compound	symmetry	case	theory	remark	result	measured
HfSeTe	P-6m2	biaxially strained by -1% in the (0001) plane	rev-vdW-DF2	-	lattice constant a 3.705 Å; c 13.60 Å; ρ 7.909 g/cm3; average nearest-neighbor distance 2.792 Å; shortest center-to-vertex distance in the Hf coordination polyhedron 2.711 Å; d_max from Hf to its first coordination shell 2.872 Å	-
anatase-type ZrO2	-	biaxially strained by +3% in the (001) plane	GGA-PBEsol	-	lattice constant a 4.121 Å; c 10.28 Å; ρ 4.686 g/cm3; average nearest-neighbor distance 2.110 Å; shortest center-to-vertex distance in the O coordination polyhedron 2.110 Å; d_max from O to its first coordination shell 2.119 Å	unstrained ZrO2 (monoclinic, P21/c): density 5.7 g/cm³
As2Te2S	R3m	-	PBE+D3(BJ)	-	lattice constant a 3.920 Å; c 27.12 Å; ρ 6.033 g/cm3; average nearest-neighbor distance 2.730 Å	-
Cu5FBr4	I4/mmm	under 9 GPa pressure	r²SCAN	-	lattice constant a 8.188 Å; ρ 6.550 g/cm3; average nearest-neighbor distance 2.279 Å; d_max from Br to its first coordination shell 2.573 Å; dilatation ΔV/V -11.86 %	-
KInHf2Se6	Amm2	at 4 GPa	GGA-PBEsol	doubtful: the cell's symmetry or starting geometry may have kept it from a lower structure	lattice constant a 9.879 Å; unit-cell edge length b 7.473 Å; c 7.049 Å; ρ 6.284 g/cm3; average nearest-neighbor distance 2.650 Å; shortest center-to-vertex distance in the In coordination polyhedron 2.811 Å	-
HfMoN2	P-6m2	biaxially strained by -4.5% in the (0001) plane	GGA-PBE	-	lattice constant a 3.475 Å; c 4.572 Å; ρ 10.50 g/cm3; average nearest-neighbor distance 2.006 Å; shortest center-to-vertex distance in the N coordination polyhedron 2.006 Å; d_max from N to its first coordination shell 2.286 Å	-
CuCoTiO4	Imma	biaxially strained by -0.5% in the (001) plane	GGA-PBEsol	-	lattice constant a 5.771 Å; unit-cell edge length b 5.886 Å; c 8.093 Å; ρ 5.663 g/cm3; average nearest-neighbor distance 1.939 Å; shortest center-to-vertex distance in the Ti coordination polyhedron 1.970 Å	-
Y2SrTiO6	R32	under 8 GPa pressure	GGA-PBEsol	-	lattice constant a 5.739 Å; c 14.24 Å; ρ 5.020 g/cm3; average nearest-neighbor distance 2.005 Å; shortest center-to-vertex distance in the Y coordination polyhedron 2.108 Å; d_max from Y to its first coordination shell 2.309 Å	-
Heusler MnFe2Si	-	uniaxial [111] strain of -1%	GGA-PBEsol	-	lattice constant a 5.510 Å; ρ 7.733 g/cm3; average nearest-neighbor distance 2.365 Å; shortest center-to-vertex distance in the Si coordination polyhedron 2.363 Å; d_max from Si to its first coordination shell 2.393 Å; mean transverse normal strain 0.213 %	unstrained MnFe2Si (L2_1 full Heusler, Fm-3m): a = 5.663 Å (300 K, powder XRD)
RuNiSi4	R-3m	-	GGA-PBEsol	-	lattice constant a 3.860 Å; c 19.38 Å; ρ 5.421 g/cm3; average nearest-neighbor distance 2.351 Å	-
CoPt3GeSi3	Pm	under 8 GPa pressure	GGA-PBE	-	lattice constant a 5.445 Å; unit-cell edge length b 3.507 Å; c 5.928 Å; ρ 11.75 g/cm3; average nearest-neighbor distance 2.377 Å; shortest center-to-vertex distance in the Pt coordination polyhedron 2.402 Å	-
Ti3VO8	Cm	biaxially strained by +1% in the (001) plane	GGA-PBE	-	lattice constant a 10.52 Å; unit-cell edge length b 3.856 Å; c 7.462 Å; ρ 3.810 g/cm3; average nearest-neighbor distance 1.888 Å; shortest center-to-vertex distance in the Ti coordination polyhedron 1.856 Å	-
MoCrO5S	Pm	biaxially strained by -1.5% in the (001) plane	PBE+D3(BJ)	-	lattice constant a 4.228 Å; unit-cell edge length b 6.102 Å; c 5.620 Å; ρ 3.205 g/cm3; average nearest-neighbor distance 1.722 Å; shortest center-to-vertex distance in the S coordination polyhedron 1.998 Å	-
ZrRe2O8	-	2D sheet	GGA-PBEsol	-	lattice constant a 5.892 Å	-
VSnS3Se	P3m1	-	PBE+D3(BJ)	-	lattice constant a 3.503 Å; c 11.60 Å; ρ 4.645 g/cm3; average nearest-neighbor distance 2.488 Å	-
Li8PbO6	R-3	under 2.5 GPa pressure	r²SCAN	-	lattice constant a 5.475 Å; c 15.49 Å; ρ 4.445 g/cm3; average nearest-neighbor distance 1.913 Å; mean bond length between the Pb site and its 6 nearest neighbours 2.184 Å	Li8PbO6 (R-3) at ambient pressure: a = 5.543, c = 15.63 Å (diffraction)